DFT results

WC run on hexagonal Ni3Ru7 (P-6m2) finished: formation energy = 0.1 eV/atom
DFT (PBEsol) run on tetragonal ZnCa2NSb (P4/mmm), neutral Zn_{Ca}, vs. pure elements, 30 atoms/cell finished: formation enthalpy = 2.8 eV
DFT (r2SCAN) run on tetragonal Ga3Cu4PtY2 (P-4m2), La_{Y}, 1-in-8 replacement (remark: doubtful: the cells may differ in a second way, such as a distortion that only some of them made, so their differences needn't come from the stated change) finished: lattice constant a = 4.083 Å, c-axis lattice parameter = 10.23 Å, average nearest-neighbor distance at the 16-coordinate dopant site = 3.240 Å, change in average atomic volume = 1.438 %
PET-OMat-S (machine-learned potential) run on monoclinic Ga4In2As5Sb (Pm), neutral Va_{In} (next to 4 As), vs. pure elements, 24 atoms/cell finished: formation enthalpy = 2.6 eV
DFT (PBEsol) run on orthorhombic AlIn3ScN5(100) surface (Imm2), thickness t = 3.4 Å finished: theoretical band-gap energy = 1.1 eV
HSE03 run on orthorhombic CuV9 (Cmmm) finished: theoretical band-gap energy = 0.0 eV
TASK run on AgP2VS6, freestanding sheet (remark: not the ground state) finished: theoretical gap between the highest occupied and lowest unoccupied levels = 0.480 eV
WC run on tetragonal Pd3W(100) surface (I4/mmm), thickness t = 3.8 Å (remark: doubtful) finished: density of states within about 0.2 eV of the Fermi energy = 1.122 states/eV per atom
r²SCAN+rVV10 run on orthorhombic Ni3V2(110) surface (Cmcm), thickness t = 8.3 Å finished: theoretical band-gap energy = 0.0 eV
DFT (r2SCAN) run on tetragonal NiPtCoFe (I-4m2), neutral Ni_{Co}, supercell of 32 atoms finished: density of states within about 0.4 eV of the Fermi energy = 0.683 states/eV per atom, spin polarization P close to the Fermi level = -59.34 %, total magnetization of the cell = 46.98 Bohr magnetons, maximum atom-resolved spin moment = 3.169 Bohr magnetons
MS1 run on tetragonal Tl6SBr4 (P4/mnc), Pb_{Tl} (site 1 of 2), 1-in-24 replacement (remark: doubtful) finished: total magnetization of the cell = 0.496 Bohr magnetons, maximum atom-resolved spin moment = 0.049 Bohr magnetons
hybrid DFT (HSE06) run on orthorhombic AlPtCa(100) surface (Pnma), thickness t = 7.1 Å finished: WF = 4.2 eV
hybrid DFT (HSE06) run on orthorhombic Si4C3Ge(100) surface (Pmn21), thickness t = 8.0 Å (remark: doubtful: it includes the strain energy of another functional's geometry) finished: surface energy = 1.5 J m-2
AM05 run on monoclinic PtPd3La4Si4 (C2) finished: density of states within about 0.4 eV of the Fermi energy = 0.666 states/eV per atom
hybrid DFT (HSE06) run on trigonal InCuLu (P31m), Sc_{Lu}, 1-in-9 replacement finished: ΔE_sub = 0.1 eV
r²SCAN+rVV10 run on tetragonal TaKN2 (I-42d) finished: hole effective mass (harmonic mean over directions) = 0.979 m0
SCAN run on orthorhombic PbRb2O3(110) surface (Pnma), thickness t = 7.9 Å finished: electron affinity (EA) = 2.3 eV
SCAN+rVV10 run on monoclinic AlCoLa(100) surface (P21/c), thickness t = 9.4 Å finished: WF = 2.7 eV
DFT (r2SCAN) run on Co2PtNi4 (Imm2), (100) surface, 5.1 Å film finished: density of states within about 0.2 eV of the Fermi energy = 0.905 states/eV per atom, spin polarization P close to the Fermi level = -66.54 %, maximum atom-resolved spin moment = 2.248 Bohr magnetons
r²SCAN+SOC run on tetragonal In2PdZr (P4/mmm), neutral In_{Pd}, supercell of 32 atoms finished: density of states within about 0.4 eV of the Fermi energy = 0.381 states/eV per atom
DFT (PBEsol) run on orthorhombic cobalt monoboride (CoB) (Pnma) finished: atomic volume = 8 Å^3/atom [experimental value: volume 7.86 Å³/atom (diffraction)]
hybrid DFT (HSE06) run on rhombohedral AlInMg3O6 (R3m), Cl_{O} (site 3 of 6), 1-in-18 replacement finished: theoretical widest band gap in the vicinity of the Fermi level = 3.377 eV, theoretical gap between the highest occupied and lowest unoccupied levels = 0.000 eV
hybrid DFT (HSE06) run on orthorhombic ZnZr2N(001) surface (Cmcm), thickness t = 8.8 Å finished: density of states within about 0.2 eV of the Fermi energy = 0.446 states/eV per atom
DFT (PBEsol) run on tetragonal Ni6SiSb (P4/mmm), Bi_{Si}, 1-in-4 replacement finished: density of states within about 0.4 eV of the Fermi energy = 0.675 states/eV per atom
SevenNet-0 (machine-learned potential) run on monoclinic Bi5Y6Te (C2/m) (remark: without LO-TO splitting) finished: highest optical phonon frequency at Γ = 129 1/cm
vdW-DF-cx run on In2GaNSb2 (P3m1) (remark: doubtful: it includes the strain energy of another functional's geometry) finished: formation energy = 0.2 eV/atom
PET-OMat-S (machine-learned potential) run on tetragonal Cu4Ni3Co (P4mm), Mg_{Cu} (site 2 of 3), 1-in-16 replacement finished: ΔE_sub = -0.3 eV
hybrid DFT (HSE06) run on hexagonal AlIrLa (P-62m), Ga_{Al}, x_Ga = 16.7% finished: density of states within about 0.4 eV of the Fermi energy = 0.538 states/eV per atom
DFT (PBEsol) run on Mn3Ge (P63/mmc), (0001) surface, 6.2 Å film (remark: doubtful) finished: WF = 4.7 eV
MACE-MPA-0 (machine-learned potential) run on monoclinic TiZr2Pb3O9 (Cm), Bi_{Pb} (7-fold site), 1-in-9 replacement finished: ΔE_sub = 0.5 eV
DFT (PBEsol) run on rhombohedral SnSTe (R3m) finished: density of states within about 0.4 eV of the Fermi energy = 0.371 states/eV per atom
r²SCAN+rVV10 run on monoclinic MoWS3Se (C2/m), freestanding sheet, 3-layer-thick film finished: theoretical smallest direct gap = 1.602 eV